DFT results

Within PET-OMat-S (machine-learned potential), NiAuCu2In2 in P-6m2 is found to have an average volume per atom of 16 A^3/atom.
Fe2Co2Pd in R3m was studied in r²SCAN, where its average volume per atom equals 12 A^3/atom.
Within MACE-MPA-0 (machine-learned potential), Na2PtCl6 in Fm-3m is found to have an average volume per atom of 26 A^3/atom.
AuAg₁₂In₃ in Pmmm (uniaxial [010] strain of +1.6%) was studied in PET-OMAD-S (machine-learned potential), where its energy difference ΔE with respect to the unstrained lattice equals 0.982 meV per atom and its longitudinal stress in uniaxial tension (+) or compression (−) equals 1.133 GPa.
La₄FeCuO₈ in Cmmm ((010) plane strained biaxially by -0.8%) was studied in PBEsol, where its net magnetic moment μ equals 0.2 Bohr magnetons per atom.
Within rev-vdW-DF2, CdPbO₂ in P4mm (constrained to the CdSnO₂ lattice) is found to have a computed min. direct gap of 1.444 eV.
Within Stillinger-Weber (force field), Cd4HgSe5 in I-4m2 (+2% biaxial strain in the (100) plane) is found to have an average volume per atom of 29 A^3/atom.
Within MACE-MPA-0 (machine-learned potential), GaAlCO in P3m1 (+1.2% uniaxial strain along [0001]) (remark: doubtful: it relaxed to a cell whose proportions differ from the given one's by over 8%) is found to have a frequency of the lowest Γ-point optical mode (negative values denote imaginary frequencies) of 128.5 cm⁻¹.
Within PET-OMat-S (machine-learned potential), YSc₄N₅ in R-3m is found to have a c44 of 137.2 GPa, a ν (Hill average) of 0.196, a polycrystalline longitudinal sound velocity of 8.955 km s⁻¹, a polycrystalline transverse sound velocity of 5.508 km s⁻¹ and a Debye temperature from elastic constants of 787.1 K.
Hf₃S₄Se₂ in P-3m1 ((0001) plane strained biaxially by +1%) was studied in PBE+D3(BJ) (remark: without LO-TO splitting), where its highest-frequency Γ mode without LO–TO splitting equals 320 cm⁻¹.
Within AM05, Ni₄SiGe₃ in R3 is found to have a computed band gap of 0.0 eV.
ZrGeSi₂O₈ in P3 (at p = 2 GPa) was studied in PBE, where its average electron effective mass equals 0.71 m_e.
In₂GaAlO₆ in R3 (at p = 4 GPa) was studied in RPBE, where its direction-averaged hole mass mh (harmonic mean) equals 1.990 m_e.
Within vdW-DF-cx, GaAl2BN4 in Pmm2 is found to have a computed band gap of 2.7 eV.
pyrargyrite Ag₃SbS₃ (at p = 1 GPa) was studied in PBEsol, where its direction-averaged hole mass mh (harmonic mean) equals 0.472 m_e.
Within r²SCAN, delafossite CuAlO₂ in R-3m ((0001) plane strained biaxially by +1.6%) (remark: doubtful) is found to have a direction-averaged hole mass mh (harmonic mean) of 3.066 m_e. In experiments on unstrained CuAlO2 (delafossite 3R, R-3m), the hole mass is 0.9 m_e (single crystal, in the basal plane, 300 K, ARPES).
Within PBEsol, Cd₆Se₅Te in Cm (+1.6% (100) biaxial strain, out-of-plane dimension fixed) is found to have an average electron effective mass of 0.06 m_e.
Within rigid-ion Morse (force field), NiZn₂O₃ in Cm (remark: not the ground state) is found to have an average volume per atom of 12 A^3/atom.
Within mBJ, WMoO₄ in P-6m2 ((0001) plane strained biaxially by +1%) is found to have a computed min. direct gap of 1.461 eV.
Zr₅CuPb₃ in P6₃/mcm ((0001) plane strained biaxially by +0.5%) was studied in MACE-MPA-0 (machine-learned potential), where its average volume per atom equals 22 A^3/atom.
W₃HfS₈ in P-6m2 was studied in PBE+D3(BJ), where its unit-cell edge length a equals 3.234 Å, its unit cell dimension c equals 24.18 Å, its calculated density equals 7.476 g/cm3, its mean NN distance equals 2.439 Å, its minimum first-shell coordination distance d_min of Hf equals 2.486 Å and its maximum first-shell bond length around hafnium equals 2.486 Å.
Within PBEsol, Y₃PbC in Pm-3m (constrained to the La₃PbC lattice) is found to have an electronic density of states near the Fermi level (within about 0.2 eV) of 0.567 states/eV per atom.
Within r2SCAN+rVV10, ZrMoTe₄ in P-6m2 is found to have an electronic density of states near the Fermi level (within about 0.2 eV) of 0.210 states/eV per atom.
AgCuO₄ in Amm2 was studied in PBEsol, where its average volume per atom equals 10 A^3/atom.